Compound & Space group & Case & Method & Remark & Result & experiment \\
\hline
Mn5Si3-type Y$_5$Si$_3$ & - & - & r2SCAN+D4 & - & atomic volume 24.6 A^3/atom & - \\
Ag$_2$PdO$_2$ & Immm & - & SCAN & - & lattice constant a 3.001 Å; b-axis length 4.546 Å; c 9.934 Å & a = 3.008, b = 4.555, c = 9.898 Å (diffraction, on the paper's own axes) \\
titanium aluminum carbide 312 MAX phase & - & - & rev-vdW-DF2 & - & lattice constant a 3.068 Å; c 18.561 Å & a = 3.07, c = 18.58 Å (polycrystal) \\
orthorhombic tin selenide & Pnma & - & rev-vdW-DF2 & - & isotropic shear modulus 18.9 GPa; Young's modulus of a randomly oriented polycrystal 47.0 GPa; isotropic transverse contraction ratio 0.242; elastic stiffness c11 60.5 GPa; elastic stiffness c12 10.9 GPa; elastic stiffness c13 14.0 GPa & shear modulus = 9.7 GPa (ultrasonic pulse echo), Young's modulus = 39 GPa (α), Poisson's ratio = 0.37 (ultrasonic pulse echo) \\
Sm$_2$Mn$_3$Sb$_4$S$_{12}$ & C2/m & - & rev-vdW-DF2 & - & formation enthalpy -0.85 eV atom⁻¹ & - \\
MgTe2O5 & Pbcn & - & HSE06 & - & high-frequency dielectric constant ε$_∞$ 3.88 & - \\
Ti3GeC2 & P63/mmc & - & HSEsol & without LO-TO splitting & highest Γ-point phonon frequency 713 cm-1 & highest zone-centre phonon = 664 cm⁻¹ (highest Raman-active mode, A1g, Raman spectroscopy) \\
M'-YTaO4 & P2/c & on the r2SCAN structure & G₀W₀@r2SCAN, plus r2SCAN's shift by spin-orbit coupling & - & theoretical band gap E$_g$ 6.28 eV & optical gap = 5.1 eV (at an unstated temperature, from absorption and luminescence, on a powder) \\
pyrite-type silicon diphosphide & Pa$\bar{3}$ & - & r2SCAN+D4 & - & lattice constant a 5.702 Å & a = 5.705 Å (pyrite) \\
Ba$_{2}$CuO$_{6}$Te & C2/m & - & revPBE+D3 & - & lattice constant a 10.412 Å; b-axis length 5.721 Å; c 10.199 Å; lattice angle β 106.88 deg & - \\
B2 MgAg & Pm-3m & - & HSE06 & - & isotropic shear modulus 29.9 GPa; Young's modulus of a randomly oriented polycrystal 77.6 GPa; isotropic transverse contraction ratio 0.297; elastic stiffness c11 81.6 GPa; elastic stiffness c12 54.9 GPa; elastic stiffness c13 54.9 GPa & C11 = 83.8 GPa (single crystal, 300 K, ultrasonic pulse-echo), C12 = 56.4 GPa (at 300 K, by ultrasonic pulse-echo, on a single crystal) \\
Li$_2$Mo$_2$O$_5$(SeO$_3$)$_2$ & Pmn2$_1$ & - & revPBE & - & lattice constant a 8.539 Å; b-axis length 17.387 Å; c 20.113 Å & - \\
RhGe & Pnma & - & optB88-vdW & - & lattice constant a 5.693 Å; b-axis length 3.404 Å; c 6.432 Å & a = 5.704, b = 3.215, c = 6.504 Å (orthorhombic MnP-type, Pnma setting, single crystal X-ray diffraction, on the paper's own axes) \\
huntite-type gadolinium iron borate & - & - & r2SCAN+D4 & in its own antiferromagnetic order & total magnetic moment per atom 0.00 Bohr magnetons per atom & - \\
TlHgCl$_3$ & Pnma & - & r²SCAN & - & atomic volume 28.3 A^3/atom & - \\
AuSe (gold monoselenide) & C2/m & - & MS2 & - & atomic volume 24.0 A^3/atom & volume = 23.02 Å³/atom (diffraction) \\
γ′-Ni3Al & Pm-3m & - & LDA & - & atomic volume 10.5 A^3/atom & - \\
SnP$_2$S$_6$ & R3 & - & r2SCAN+D4 & - & formation enthalpy -0.37 eV atom⁻¹ & - \\
PbBrF (lead fluorobromide) & P4/nmm & - & rev-vdW-DF2 & - & isotropic shear modulus 18.0 GPa; Young's modulus of a randomly oriented polycrystal 47.8 GPa; isotropic transverse contraction ratio 0.323; elastic stiffness c11 76.1 GPa; elastic stiffness c12 40.5 GPa; elastic stiffness c13 36.7 GPa & - \\
corundum-type Mg4Ta2O9 & P-3c1 & - & r²SCAN & - & theoretical band gap E$_g$ 4.84 eV & - \\
sperrylite (platinum diarsenide) & - & - & PBEsol & - & bulk modulus K 156 GPa & bulk modulus = 224 GPa (cubic pyrite, powder, synchrotron X-ray diffraction in diamond anvil cell) \\
β-lead dioxide & - & - & HSE06 & - & theoretical minimum direct band gap 0.41 eV & - \\
Rb$_3$Ta$_2$AsS$_{11}$ & Cc & - & PBE+D3 & - & formation enthalpy -0.89 eV atom⁻¹ & - \\
B2 HfRu & Pm-3m & - & rVV10 & - & lattice constant a 3.266 Å & a = 3.225 Å (diffraction) \\
Mn2ZnAs2 & P-3m1 & - & PBE0 & - & theoretical minimum direct band gap 1.99 eV & - \\
Pb$_3$BiV$_3$O$_{12}$ & Cc & - & r2SCAN+D4 & - & formation enthalpy -2.14 eV atom⁻¹ & - \\
Dy2S3 & Pnma & - & vdW-DF2 & - & formation enthalpy -2.23 eV atom⁻¹ & - \\
B2 PdIn & - & - & RPBE & - & formation enthalpy -0.47 eV atom⁻¹ & formation enthalpy = -122.8 kJ/mol (powder, 320 K, liquid-tin solution calorimetry) \\
sphalerite zinc selenide & - & - & B3LYP & - & high-frequency dielectric constant ε$_∞$ 6.23 & electronic permittivity = 5.7 \\
double perovskite Ca$_2$AlNbO$_6$ & - & - & HSE06+D3 & - & atomic volume 10.7 A^3/atom & - \\
MgCr2O4 & Cmcm & - & r2SCAN+U, Reuss's bound at 300 K & - & bulk modulus K 192 GPa & bulk modulus = 185.4 GPa (with its pressure derivative fixed at 4, by x-ray diffraction under pressure) \\
stibiocolumbite (NbSbO$_4$) & - & - & PBE & - & lattice constant a 5.665 Å; b-axis length 5.044 Å; c 11.975 Å & a = 5.557, b = 4.932, c = 11.795 Å (diffraction, on the paper's own axes) \\